Benchmark for Ba2MnSe3 (Pnma)

Curie-Weiss temperature
- measured: -150 K (from data above 300 K, magnetic susceptibility)
- calculated, DFT (r2SCAN): -163 K

Volume
- measured: 30.18 Å³/atom (diffraction)
- calculated, r2SCAN+rVV10: 30.02 Å³/atom